MgCu2SiSe4 in Pmn21, -0.5% uniaxial strain along [010] by PBEsol => volume 21.6 Å3/atom; vs observed: unstrained MgCu2SiSe4 (Pmn21): volume = 21.98 Å³/atom (293 K, diffraction)
Mg$_{2}$BiPO$_{6}$ in Cmcm by r2SCAN => volume 12.2 Å3/atom; vs observed: Mg2BiPO6 (Pnma): volume = 12.25 Å³/atom (diffraction)
Zn$_{2}$Al in C2/c by PBEsol => volume 15.2 Å3/atom
SrV$_{2}$MoO$_{8}$ in C2/m by r2SCAN => volume 15.0 Å3/atom
Ba2Ag2ZrSe4S in Cm by PET-OMAD-S (machine-learned potential) => volume 25.3 Å3/atom
Co8Pt in I4/mmm, +0.5% uniaxial strain along [110] by MACE-MPA-0 (machine-learned potential) => volume 11.6 Å3/atom
Zr$_{3}$O in R$\bar{3}$c, +0.75% uniaxial strain along [11-20] by HSE06 => volume 17.9 Å3/atom; vs observed: unstrained Zr3O (R-3c): volume = 17.83 Å³/atom (diffraction)
molybdenum diarsenide in C2/m, -2% biaxial strain in the (010) plane by PET-MAD-S 1.6 (machine-learned potential) => volume 16.8 Å3/atom; vs observed: unstrained MoAs2 (C2): volume = 16.77 Å³/atom (diffraction)
TaNb3As4 in P21/m, at 3 GPa by PBEsol => volume 17.4 Å3/atom
NbMo$_{2}$CrN$_{4}$ in P3m1, P3m1 order with 4% unlike pairs by r2SCAN => volume 9.7 Å3/atom
ZrTi$_{2}$Se$_{6}$ in C2/m, +1% biaxial strain in the (001) plane by r2SCAN+D3(BJ) => volume 24.0 Å3/atom
Co$_{4}$CuAl$_{5}$ in R$\bar{3}$m by EAM (force field) => volume 13.2 Å3/atom
Cu$_{2}$ZnPbS$_{4}$ in Ama2 by PBEsol => volume 20.2 Å3/atom
rhombohedral indium(III) oxide, -4.5% uniaxial strain along [1-100] by HSE06 => volume 12.6 Å3/atom; vs observed: unstrained In2O3 (R-3c): volume = 12.61 Å³/atom (diffraction)
Ta$_{4}$AlW$_{5}$ in P4/mmm, +2.4% biaxial strain in the (100) plane by PBEsol => volume 16.7 Å3/atom
Na3GaTe4 in I-42m by PBEsol => volume 36.0 Å3/atom
C4H9N5 in C2/c, -1% biaxial strain in the (001) plane by optB88-vdW => volume 8.3 Å3/atom; vs observed: unstrained C4H9N5 (C2/c): volume = 8.69 Å³/atom (150 K, diffraction)
TiTaIrNi5 in Pmm2, -1.5% biaxial strain in the (010) plane by HSE12 => volume 11.9 Å3/atom
α-oxygen (O) by rVV10 => volume 17.3 Å3/atom
XeC2O4F2 in C2/m by rVV10 => volume 16.8 Å3/atom
FeMnS$_{3}$ in P2$_{1}$/m by PET-OMat-S (machine-learned potential) => volume 15.4 Å3/atom
Mg$_{5}$AgIn in P4/mmm by HSE06 => volume 22.3 Å3/atom
WPt$_{2}$Co in Cmcm by r2SCAN+rVV10 (remark: doubtful) => volume 14.1 Å3/atom
Pt$_{5}$Ag in P4/mmm, +0.8% biaxial strain in the (100) plane by HSE06 => volume 15.6 Å3/atom
Sc$_{4}$SSe$_{5}$ in C2/m by PET-OMAD-S (machine-learned potential) => volume 22.7 Å3/atom
MgCu2SiSSe3 in P1, P1 order with 67% unlike pairs by PBEsol => volume 20.7 Å3/atom
CaPd$_{4}$In$_{2}$Sn in R$\bar{3}$m by SOGGA => volume 17.8 Å3/atom
Pb2SnZnTe4 in P4/mmm, at 6 GPa by PBEsol => volume 27.3 Å3/atom
Sc$_{3}$GaAl$_{4}$N$_{8}$ in Cm, -1% biaxial strain in the (010) plane by HSE06 => volume 11.7 Å3/atom
TiCo4Al3 in I4/mmm, at 6 GPa by EAM (force field) => volume 12.9 Å3/atom
HfZrCo2Zn2 in Amm2 by r2SCAN => volume 15.0 Å3/atom
ZrFePb$_{2}$O$_{6}$ in Fm$\bar{3}$m by PBEsol (remark: doubtful) => volume 12.2 Å3/atom